DFT results

Within SevenNet-0 (machine-learned potential), a (010) slab of K₂BC₃N₃ in Fdd2, #43 (film thickness 13.3 Å) is found to have a surface energy of 0.10 J/m2.
The point defect Ga_B in Mg₂B in P3̄m1, #164 (1 in every 18 substituted) was studied in r2SCAN+SOC (remark: doubtful: it includes the strain energy of another functional's geometry), where its substitution energy equals 1.93 eV.
Within HSE, As substituting for Mo in A15 Mo3Al in Pm-3n (1 in 24) is found to have a density of states within about 0.4 eV of the Fermi level of 0.379 states/eV per atom.
Within r2SCAN+rVV10, PtNiF₂ in R3̄m, #166 is found to have a volume of 14.2 Å³/atom.
Within vdW-DF3-opt2, the (001) surface of Mg3WN3 in Cmcm (11.1 Å film) is found to have a density of states within about 0.2 eV of the Fermi level of 0.196 states/eV per atom.
Within GGA-PBEsol, a (0001) film of MnAu3 (about 9 Å thick, with Pd for the outermost Au) is found to have a work function of 4.94 eV.
A (100) slab of LaPdAuGe₂ in P4/nmm, #129 (film thickness 8.8 Å) was studied in N12, where its density of states within about 0.2 eV of the Fermi level equals 0.682 states/eV per atom.
Within PBEsol+D3, a (110) slab of Ag₂CdSiS₂Se₂ in Fmm2, #42 (film thickness 8.5 Å) is found to have an electron affinity of 5.24 eV.
Within WC, the (100) surface of Ca2GeP2 in Cmc21 (3.8 Å film) is found to have an electron affinity of 0.84 eV.
Within r2SCAN+D3(BJ), a sheet of IrPS₃Se in C2/m, #12 (1-layer-thick film) is found to have an ionization energy of 5.92 eV.
Within GW (G₀W₀@HSE06), B4As3P in P-43m is found to have a computed band gap of 2.10 eV.
A (11-20) film of NiAuIn₂ (around 8 Å in thickness) was studied in GGA-PBEsol, where its work function equals 4.32 eV.
Within r2SCAN+rVV10, Ti substituting for Ru in RuTlF6 in R-3 (1 in 4) is found to have a net spin moment of the cell of 8 μB and a largest spin moment on one atom of 1.762 μB.
Within HSE, the point defect B_O (site 2 of 2) in Ba₂Ir₃O₉ in I23, #197 (1 in every 18 substituted) is found to have a density of states within about 0.4 eV of the Fermi level of 0.245 states/eV per atom.
Ir substituting for Pt in MgLaPt in P4/nmm (1 in 8) was studied in HSE (remark: doubtful: it includes the strain energy of another functional's geometry), where its substitution energy equals 0.78 eV.
Within PET-OMAD-S (machine-learned potential), the point defect Nbᵢ⁰ in Ba₃YNb₂O₉ in P3̄m1, #164 (30-atom supercell, referenced to the pure elements) is found to have a defect formation energy of 5.94 eV.
Within r2SCAN+rVV10, the point defect Ir_Ti in 1T-titanium diselenide in P3̄m1, #164 (1 in every 9 substituted) is found to have a substitution energy of 3.12 eV.
GdPd₂Si₃ in P6/mmm, #191 was studied in PET-OMat-S (machine-learned potential), where its bulk modulus equals 114 GPa.
Sn substituting for Si (11-fold site) in Fe3Al2Si3 in P-1 (4.17% Sn) was studied in DD-r2SCANH, where its computed widest gap near the Fermi level equals 0.604 eV and its computed gap between filled and empty levels equals 0.604 eV. Experiment gives undoped Fe3Al2Si3 (P-1) a band gap of 0.18 eV (polycrystal, Arrhenius plot of resistivity).
Within r²SCAN, a (112̄0) slab of Hf₃Ti₂In₃ in P6₃/mcm, #193 (film thickness 8.2 Å) is found to have a work function of 4.52 eV.
Within r²SCAN, the point defect Se_Pt⁰ (site 2 of 2) in Zr₂Pt₃Se₁₀ in P3̄m1, #164 (45 atoms/cell) is found to have a density of states within about 0.4 eV of the Fermi level of 0.154 states/eV per atom.
Within r2SCAN+SOC, the point defect Sn_As in Sc₈As₃SeS₄ in R3̄m, #166 (1 in every 6 substituted) (remark: doubtful: it includes the strain energy of another functional's geometry) is found to have a substitution energy of 2.47 eV.
Within r²SCAN, the point defect Cl_S (site 5 of 6) in Zn₇S₆Te in P1, #1 (1 in every 12 substituted) is found to have a substitution energy of 1.92 eV.
Within PET-MAD-S 1.6 (machine-learned potential), the point defect Fᵢ⁰ in Ge₇S₂Se₃Te₂ in Cm, #8 (42-atom supercell, referenced to the pure elements) (remark: doubtful: the cells may differ in a second way, such as a distortion that only some of them made, so their differences needn't come from the stated change) is found to have a defect formation energy of -2.45 eV.